Computed values

The (110) surface of half-Heusler LuPtSb (F-43m) (11.4 Å film) was studied in PBEsol, where its work function equals 3.9 eV.

CoPdAu2Sn4 (No. 12) was studied in MACE-MPA-0 (machine-learned potential) (remark: without LO-TO splitting), where its highest zone-center phonon equals 201 cm-1.

A neutral Te vacancy (site 4 of 9) in Sc2Bi3SbTe9 (P1) (30-atom cell, from the pure elements) was studied in LDA (remark: doubtful: it includes the strain energy of another functional's geometry), where its formation energy equals 1.7 eV.

the La2C2O (010) surface (No. 15) (8.6 Å thick film) was studied in r2SCAN, where its electron affinity equals 2.0 eV.

A substitutional O impurity at the N site in sodium cyanide phase III (1 out of 16) was studied in AM05, where its net spin moment of the cell equals 1 μB and its largest spin moment on one atom equals 0.288 μB.

Within r2SCAN, As substituting for P (4-fold site) in ThCo2P2 (P4/nmm) (1 in 12) is found to have a lattice constant a of 4.043 Å, a lattice constant c of 9.055 Å, a mean distance from the doped site to its 4 nearest neighbours of 2.310 Å and a change in volume per atom of 0.853 %.

Within vdW-DF-cx, RhBi4 (No. 12) is found to have a density of states within about 0.4 eV of the Fermi level of 0.548 states/eV per atom.

Within r²SCAN+D3(BJ), the (10-11) surface of YAgSSe (R-3m) (11.2 Å film) is found to have an ionization potential of 5.4 eV.

TaWB2 (No. 6) was studied in r2SCAN, where its volume equals 11 Å³/atom.

Within r²SCAN+rVV10, the (001) surface of HfTiN2 (I41/amd) (6.5 Å film) is found to have a work function of 2.4 eV.

TaW3Se6Te2 (No. 156) was studied in HSE06+D3(BJ), where its density of states within about 0.4 eV of the Fermi level equals 0.200 states/eV per atom.

the GaAl3BAs5 (11-20) surface (No. 160) (7.8 Å thick film) was studied in MS-PBEl, where its ionization potential equals 5.2 eV.

Within r2SCAN, Mg3La3Cu3As5P (P31m) is found to have a volume of 22 Å³/atom.

As measured, undoped ZnMoO4 (P2/c) has a band gap of 3.17 eV (powder, diffuse reflectance). A substitutional Fe impurity at the Zn site in zinc molybdenum oxide (No. 13) (1 out of 4) was studied in HSE06, where its theoretical widest gap near the Fermi level equals 1.603 eV, its theoretical gap between filled and empty levels equals 1.603 eV, its net spin moment of the cell equals 4 μB and its largest spin moment on one atom equals 3.585 μB.

Within PBEsol, Au2CdO4 (No. 88) is found to have a hole mass (harmonic mean over directions) of 2.303 m_e.

Within WC, the TiSi2-type titanium digermanide (001) surface (6.5 Å thick film) is found to have a density of states within about 0.2 eV of the Fermi level of 1.054 states/eV per atom.